Simulation summary

Experiment gives Cu3YBa2O7 (Pmmm) a = 3.82, b = 3.885, c = 11.676 Å (diffraction, on the paper's own axes). Calculations on Cu₃YBa₂O₇ (Pmmm, orthorhombic) with PBE+D3 yield a lattice parameter a of 3.804 Å, a lattice parameter b of 3.896 Å and a c-axis length of 11.616 Å. In the lab, HgCs2Se2 (Pbam) shows a = 8.185, b = 10.33, c = 4.711 Å (100 K, diffraction, on the paper's own axes). With HSE06+D3, we obtain for HgCs₂Se₂ (Pbam, orthorhombic) a lattice parameter a of 8.132 Å, a lattice parameter b of 10.203 Å and a c-axis length of 4.667 Å. When NiI2 (R-3m) is measured, a = 3.9 Å (rhombohedral layered, hexagonal setting, XRD). Calculations on CdCl2-type NiI2 (R-3m) with HSE06 yield a lattice parameter a of 3.972 Å and a c-axis length of 22.258 Å. Calculations on Au₃Hf (Pmmn, orthorhombic) with revPBE+D3 yield a lattice parameter a of 4.780 Å, a lattice parameter b of 5.972 Å and a c-axis length of 4.901 Å. Measurements on AlN (F-43m) find a = 4.38 Å (zincblende, metastable polytype). With r²SCANh, we obtain for zinc-blende AlN a lattice parameter a of 4.361 Å. Experiment gives SrClF (P4/nmm) a = 4.11 Å (E0_1 type). With r²SCAN+D4, we obtain for matlockite-type SrClF (P4/nmm, tetragonal) a lattice parameter a of 4.113 Å and a c-axis length of 6.960 Å. In experiments on Sr4V2O21Se6 (Fdd2), a = 12.158, b = 25.161, c = 12.859 Å (296 K, diffraction, on the paper's own axes). Calculations on Sr₄V₂O₂₁Se₆ (Fdd2, orthorhombic) with r²SCAN+D3 yield a lattice parameter a of 12.119 Å, a lattice parameter b of 24.995 Å and a c-axis length of 12.734 Å. In experiments on PdSe (P42/mbc), a = 11.565, c = 6.998 Å (153 K, diffraction). With revPBE, we obtain for PdSe (P4₂/mbc, tetragonal) a lattice parameter a of 11.847 Å and a c-axis length of 7.169 Å. Experimentally, Cu3N (Pm-3m) has a = 3.817 Å (anti-ReO3). With vdW-DF-cx, we obtain for Cu₃N (Pm3̄m, cubic) a lattice parameter a of 3.785 Å. Experimentally, FeBiO3 (R3c) has a = 5.58, c = 13.867 Å (rhombohedrally distorted perovskite, bulk, hexagonal axes). With revPBE+D3, we obtain for rhombohedral FeBiO₃ (R3c, rhombohedral) a lattice parameter a of 5.592 Å and a c-axis length of 13.772 Å. In the lab, Y2O3 (Ia-3) shows a = 10.604 Å (cubic, X-ray diffraction). With r2SCAN, we obtain for cubic Y₂O₃ a lattice parameter a of 10.606 Å. In experiments on Er2CdS4 (Fd-3m), a = 11.1 Å (spinel). With vdW-DF2, we obtain for Er2CdS4 (Fd-3m) a lattice parameter a of 11.435 Å. In the lab, La2O6S (C2/c) shows a = 14.349, b = 4.285, c = 8.386 Å (powder, neutron and X-ray diffraction, on the paper's own axes). Calculations on La₂O₆S (C2/c, monoclinic) with BEEF-vdW yield a lattice parameter a of 14.526 Å, a lattice parameter b of 4.340 Å, a c-axis length of 8.496 Å and a β of 107.19 °. In experiments on Ge3N4 (Fd-3m), a = 8.213 Å (γ, spinel). With HSEsol, we obtain for γ-Ge₃N₄ (Fd3̄m, cubic) a lattice parameter a of 8.143 Å. Experimentally, Cs5P5Se12 (P-4) has a = 13.968, c = 7.546 Å (292 K, diffraction). With B3LYP, we obtain for Cs5P5Se12 (P-4) a lattice parameter a of 14.736 Å and a c-axis length of 7.932 Å. Calculations on ZnB₁₂O₂₄H₁₀ (P2₁/c, monoclinic) with HSE06 yield a lattice parameter a of 11.638 Å, a lattice parameter b of 8.610 Å, a c-axis length of 8.707 Å and a β of 102.13 °. Experiment gives Pb4Ga4GeS12 (P-421c) a = 12.673, c = 6.128 Å (tetragonal). With rev-vdW-DF2, we obtain for Pb4Ga4GeS12 (P-421c) a lattice parameter a of 12.776 Å and a c-axis length of 6.093 Å. In experiments on Al2MgO4 (Fd-3m), a = 8.09 Å. Calculations on Al₂MgO₄ spinel with r²SCAN0 yield a lattice parameter a of 8.030 Å. Experimentally, CsB3O5 (P212121) has a = 6.18, b = 8.48, c = 9.17 Å (diffraction, on the paper's own axes). With LDA, we obtain for CsB₃O₅ (P2₁2₁2₁, orthorhombic) a lattice parameter a of 5.593 Å, a lattice parameter b of 8.252 Å and a c-axis length of 9.934 Å. Calculations on Ba6BiB3S12 (P21/c) with revPBE+D3 yield a lattice parameter a of 12.824 Å, a lattice parameter b of 21.001 Å, a c-axis length of 8.248 Å and a β of 101.34 °. Experimentally, Ba4Ge3S9Cl2 (P63) has a = 9.82, c = 12.054 Å (hexagonal). With vdW-DF3-opt2, we obtain for Ba₄Ge₃S₉Cl₂ (P6₃, hexagonal) a lattice parameter a of 9.759 Å and a c-axis length of 12.009 Å. In experiments on Ga2SrS4 (Fddd), a = 12.222, b = 20.501, c = 20.843 Å (orthorhombic layered, single crystal, 293 K, Fddd setting, single-crystal XRD, on the paper's own axes). Calculations on Ga₂SrS₄ (Fddd, orthorhombic) with rev-vdW-DF2 yield a lattice parameter a of 12.273 Å, a lattice parameter b of 20.543 Å and a c-axis length of 20.825 Å. Experiment gives Ni3S2 (R32) a = 5.746, c = 7.134 Å (heazelwoodite, rhombohedral). Calculations on heazlewoodite (Ni₃S₂) with optB86b-vdW yield a lattice parameter a of 5.697 Å and a c-axis length of 7.052 Å. When CrLiGe2O6 (P21/c) is measured, a = 9.792, b = 8.715, c = 5.335 Å (monoclinic pyroxene, low-temperature, 2 K, neutron powder diffraction, on the paper's own axes). Calculations on clinopyroxene CrLiGe₂O₆ (P2₁/c, monoclinic) with optB88-vdW yield a lattice parameter a of 9.636 Å, a lattice parameter b of 8.753 Å, a c-axis length of 5.356 Å and a β of 103.08 °. In experiments on MnSe2 (Pa-3), a = 6.417 Å (pyrite). Calculations on pyrite-type MnSe₂ with HSE06 yield a lattice parameter a of 6.452 Å. As measured, SiP2O7 (Pa-3) has a = 7.475 Å (cubic). With MS2, we obtain for SiP2O7 (Pa-3) a lattice parameter a of 7.647 Å. In the lab, CuAlO2 (R-3m) shows a = 2.86 Å (delafossite, X-ray diffraction). With LDA, we obtain for delafossite CuAlO2 (R-3m) a lattice parameter a of 2.818 Å and a c-axis length of 16.722 Å. In experiments on InCl3 (C2/m), a = 6.415, b = 11.09, c = 6.292 Å (229.99 K, X-ray diffraction, on the paper's own axes). With revPBE, we obtain for InCl₃ (C2/m, monoclinic) (remark: it relaxed far from the starting structure) a lattice parameter a of 6.692 Å, a lattice parameter b of 11.591 Å, a c-axis length of 8.328 Å and a β of 104.73 °. As measured, Li2Se (Fm-3m) has a = 6.002 Å (antifluorite). With LDA, we obtain for antifluorite Li₂Se a lattice parameter a of 5.848 Å. Calculations on In(OH)3 (R-3) with vdW-DF-cx yield a lattice parameter a of 11.291 Å and a c-axis length of 6.842 Å. When BeO (P63mc) is measured, a = 2.699, c = 4.401 Å (hexagonal). With r²SCANh, we obtain for α-BeO a lattice parameter a of 2.684 Å and a c-axis length of 4.359 Å. Experimentally, WPbO4 (I41/a) has a = 5.44, c = 12.01 Å (tetragonal). Calculations on scheelite-type WPbO₄ (I4₁/a, tetragonal) with r²SCAN+D3 (remark: D3 may have made this false) yield a lattice parameter a of 5.462 Å and a c-axis length of 11.954 Å.